First-principles data

At the r2SCAN level, wurtzite InAs (space group P63mc) shows a lattice parameter a of 4.311 angstrom, a c lattice constant of 7.083 angstrom, a mass per unit volume of 5.526 g/cm3, an average nearest-neighbor distance ⟨d<sub>NN</sub>⟩ of 2.643 angstrom and a shortest nearest-neighbor distance of 2.643 angstrom. In the lab, it shows a = 4.274 Å (wurtzite). In the lab, InAs (F-43m) shows a density of 5.68 g/cm³ (300 K).
According to PBEsol, Sr5CaNb2O8 (space group I4/mmm) has a mass per unit volume of 5.728 g/cm3, an average nearest-neighbor distance ⟨d<sub>NN</sub>⟩ of 2.404 angstrom, a lattice parameter a of 6.877 angstrom, a c lattice constant of 9.709 angstrom, a mean interatomic distance between calcium and its 6 nearest neighbouring atoms of 2.364 angstrom and a mean interatomic distance between strontium and its 6 nearest neighbouring atoms of 2.444 angstrom.
According to PBEsol, Mg3PAs (space group Pmm2) has a lattice parameter a of 4.230 angstrom, a cell length b of 4.333 angstrom, a c lattice constant of 6.202 angstrom, a mass per unit volume of 2.612 g/cm3, an average nearest-neighbor distance ⟨d<sub>NN</sub>⟩ of 2.608 angstrom and a mean interatomic distance between phosphorus and its 6 nearest neighbouring atoms of 2.605 angstrom.
According to MS2, a neutral vacancy on the N sublattice (V<sub>N</sub>) (next to 1 Mg and 3 Sn) in MgSnN<sub>2</sub> (magnesium tin nitride) (space group R3m) (28-atom simulation cell, with respect to the elemental phases) has a formation energy E<sub>f</sub> of 1.83 eV.
At the r²SCAN+rVV10 level, YTaO<sub>4</sub> (yttrium tantalate) (space group P2<sub>1</sub>) shows a formation energy of -3.54 eV per atom. Experiment gives YTaO4 (M' monoclinic, P2/c) a formation enthalpy of -2067 kJ/mol (powder, 298 K, oxide melt solution calorimetry with literature oxide enthalpies).
According to PBE, NbTaLi<sub>2</sub>O<sub>6</sub> (space group R3) has an elastic stiffness coefficient c<sub>44</sub> of 60.61 GPa, a Poisson's ratio ν<sub>H</sub> in the Hill approximation of 0.248, a polycrystalline P-wave velocity of 5.856 km/s, a transverse wave speed c<sub>T</sub> in a polycrystalline solid of 3.392 km/s and a θ<sub>D</sub> from elastic constants of 506.1 K.
At the LDA level, AuNa<sub>2</sub>(1 0 1) (space group I4/mcm) (4.3 Å thick film) shows a workfunction of 3.06 eV.
According to SevenNet-0 (machine-learned potential), a Zr-for-Ta substitution (Zr<sub>Ta</sub>) in θ-tantalum nitride (space group P-6m2) (1 of 18 replaced) has a substitution energy E<sub>sub</sub> of -0.69 eV.
According to r2SCAN, the (11-20) surface of BaNa2S2 (space group P-3m1) (11.4 Å film) has an ionisation energy of 4.51 eV.
At the PBEsol level, Mg<sub>3</sub>P<sub>2</sub> (magnesium phosphide) (space group Pn-3m) shows a calculated band gap of 0.99 eV. Experimentally, Mg3P2 (Ia-3) has a band gap of 1.6 eV (approximate value).
At the LDA level, a two-dimensional (2D) nanosheet of SnTiS<sub>4</sub> (space group C2/m) (3-layer) (remark: doubtful) shows a near-Fermi-level density of states (DOS, window half-width ≈ 0.2 eV) of 0.196 states/eV per atom.
At the HSE06@PBE level, thortveitite-type indium germanate(1 1 0) (space group C2/m) (10.6 Å thick film) shows a conduction band minimum below the vacuum level of 5.60 eV.
According to LDA, GaFeMo (space group I4mm) (remark: doubtful) has a near-Fermi-level density of states (DOS, window half-width ≈ 0.2 eV) of 0.730 states/eV per atom and a mean Fermi speed of 3.017 10⁵ m/s.
According to PBEsol, α-thorium silicate has a m<sub>e</sub>* of 1.06 m0.
According to rSCAN, Na2TaNbO6 (space group R3) has a calculated band gap of 3.09 eV.
At the PBEsol level, eta2-AlCu (space group C2/m) shows a cell volume per atom of 13.6 Å^3/atom. In experiments on AlCu (C2/m), the volume is 14.03 Å³/atom (diffraction).
According to PBE, ZnCdSe<sub>2</sub>(11-20) (space group R3m) (12.6 Å thick film) has a conduction band minimum below the vacuum level of 4.37 eV.
According to PBE, In<sub>5</sub>Ag<sub>4</sub>Au<sub>2</sub>Sn (space group Cm) (remark: doubtful: it includes the strain energy of another functional's geometry) has an energy of mixing ΔE<sub>mix</sub> (reference states: Au<sub>3</sub>Ag<sub>4</sub>In<sub>5</sub> and Sn<sub>3</sub>Ag<sub>4</sub>In<sub>5</sub>, both in space group Cm) of 28.78 meV atom⁻¹.
At the PBEsol level, the (110) surface of OsRhAl2 (space group Fm-3m) (8.4 Å film) shows a workfunction of 4.94 eV.
According to LDA, NbTi<sub>3</sub>N<sub>4</sub>(11-20) (space group R-3m) (4.5 Å thick film) has an average nearest-neighbor distance ⟨d<sub>NN</sub>⟩ of 2.036 angstrom, a slab thickness between the outermost nuclei of 2.962 angstrom and a shortest nearest-neighbor distance of 1.968 angstrom.
According to MACE-MPA-0 (machine-learned potential), neutral interstitial Sb (Sb<sub>i</sub>) in LiSbSe<sub>2</sub> (space group P2<sub>1</sub>/m) (32-atom simulation cell, with respect to the elemental phases) has a formation energy E<sub>f</sub> of 0.49 eV.
According to PBE, the (1 1 1) face of Ag (silver) (7.2 Å thick film) has a workfunction of 4.50 eV. In the lab, the (111) surface of Ag (Fm-3m) shows a work function of 4.6 eV (fcc, (111) face, 300 K, UPS secondary electron cutoff).
According to LDA, the (11-20) surface of AlIr (space group R-3m) (4.2 Å film) has a workfunction of 4.65 eV.
At the PBE level, Ag<sub>2</sub>Ru(1 1 1) (space group Fm-3m) (14.4 Å thick film) shows an average nearest-neighbor distance ⟨d<sub>NN</sub>⟩ of 2.675 angstrom, a slab thickness between the outermost nuclei of 12.22 angstrom and a shortest nearest-neighbor distance of 2.636 angstrom.